First-principles data

Q: What does PBEsol give for rhombohedral PbZnSSe (R3m, #160)?
A: The formation energy per atom is -0.5 eV atom⁻¹.

Q: What does PBEsol give for rhombohedral HfZr2WCl12 (R-3m, #166)?
A: The formation energy per atom is -1.5 eV atom⁻¹.

Q: What does LAK give for Al2NAs (P-4m2)?
A: The formation energy per atom is -0.6 eV atom⁻¹.

Q: What does r2SCAN give for GeSiC2 (P3m1)?
A: The formation energy per atom is 0.0 eV atom⁻¹.

Q: What does PET-OMat-S (machine-learned potential) give for orthorhombic AlB3As4 (Imm2, #44) (remark: doubtful: it includes the strain energy of another functional's geometry)?
A: The formation energy per atom is 0.5 eV atom⁻¹.

Task: estimate the PBEsol result for orthorhombic AuNiAl4 (Cccm, #66).
Answer: formation energy per atom -0.4 eV atom⁻¹

Q: What does PBEsol give for hexagonal Cs3CuS (P63/mmc, #194)?
A: The formation energy per atom is -0.3 eV atom⁻¹.

Q: What does SevenNet-l3i5 (machine-learned potential) give for Pd4GeSn (P-6m2)?
A: The formation energy per atom is -0.5 eV atom⁻¹.

Task: estimate the PBE result for tetragonal CaIn2Se4 (I-4, #82).
Answer: formation energy per atom -0.9 eV atom⁻¹

Experimentally, Pr2O3 (phase not stated) has a formation enthalpy of -1860 kJ/mol (298 K).
Q: What does PBEsol give for hexagonal praseodymium sesquioxide (P6/mmm, #191)?
A: The formation energy per atom is -3.2 eV atom⁻¹.

Q: What does PBE give for Li2Fe12P7 (P-6)?
A: The formation energy per atom is -0.5 eV atom⁻¹.

Task: estimate the PBE result for orthorhombic Sr2TeCl2 (Ibam, #72).
Answer: formation energy per atom -2.0 eV atom⁻¹

Task: estimate the PET-OMAD-S (machine-learned potential) result for rhombohedral AuAgIn (R3m, #160).
Answer: formation energy per atom 0.0 eV atom⁻¹

In experiments on SiSe2 (phase not stated), the formation enthalpy is -177.6 kJ/mol (single crystal, 298.15 K, fluorine combustion calorimetry).
Task: estimate the PBE result for hexagonal silicon(IV) selenide (P6222, #180).
Answer: formation energy per atom -0.2 eV atom⁻¹

Q: What does LDA give for monoclinic WTaS4 (P2/m, #10) (remark: doubtful: it includes the strain energy of another functional's geometry)?
A: The formation energy per atom is -1.0 eV atom⁻¹.

Q: What does r2SCAN give for LiAsSe2 (Cc) (remark: doubtful: it includes the strain energy of another functional's geometry)?
A: The formation energy per atom is -0.6 eV atom⁻¹.

Task: estimate the PBEsol result for Pb2SSe (R-3m).
Answer: formation energy per atom -0.5 eV atom⁻¹

Task: estimate the PET-OMat-S (machine-learned potential) result for Al6NAs5 (P3m1).
Answer: formation energy per atom -0.4 eV atom⁻¹

Q: What does PET-OMAD-S (machine-learned potential) give for rhombohedral Pb9Si (R3m, #160)?
A: The formation energy per atom is 0.3 eV atom⁻¹.

Task: estimate the RPBE result for hexagonal Hf6BiSb (P-6m2, #187).
Answer: formation energy per atom -0.1 eV atom⁻¹

Task: estimate the PBEsol result for tetragonal Cu2HgSnS4 (I-42m, #121).
Answer: formation energy per atom -0.3 eV atom⁻¹

In the lab, LaOF (R-3m) shows a formation enthalpy of -1211 kJ/mol (powder, 298 K, oxide melt drop solution calorimetry).
Task: estimate the PBEsol result for tetragonal lanthanum oxide fluoride (P4/nmm, #129).
Answer: formation energy per atom -3.9 eV atom⁻¹

Q: What does PBE give for orthorhombic Nb2OC (Imm2, #44) (remark: doubtful: it includes the strain energy of another functional's geometry)?
A: The formation energy per atom is -1.2 eV atom⁻¹.

Q: What does PBEsol give for cubic Pb2ZrHfO6 (Fm-3m, #225)?
A: The formation energy per atom is -2.6 eV atom⁻¹.

Q: What does PBE give for orthorhombic Cd2ReC2 (Imm2, #44) (remark: doubtful: it includes the strain energy of another functional's geometry)?
A: The formation energy per atom is 1.0 eV atom⁻¹.

Task: estimate the PET-OMat-S (machine-learned potential) result for rhombohedral GaAlAsSb (R3m, #160).
Answer: formation energy per atom -0.2 eV atom⁻¹

Task: estimate the PBE+U result for rhombohedral BaFe2Cr2O8 (R-3, #148).
Answer: formation energy per atom -2.1 eV atom⁻¹

Task: estimate the vdW-DF-cx result for monoclinic CoNi2GeSi2 (Pm, #6).
Answer: formation energy per atom -0.4 eV atom⁻¹

Q: What does PBE give for PtAgRu4 (P4/mmm)?
A: The formation energy per atom is 1.3 eV atom⁻¹.

Task: estimate the revTPSS result for Na3TaS4 (I-43m).
Answer: formation energy per atom -1.1 eV atom⁻¹

Task: estimate the TPSS result for orthorhombic HfTaMo2Si4 (Pmmm, #47) (remark: doubtful: it includes the strain energy of another functional's geometry).
Answer: formation energy per atom -0.2 eV atom⁻¹

Q: What does PBEsol give for HfTiSe4 (Cmmm)?
A: The formation energy per atom is -1.1 eV atom⁻¹.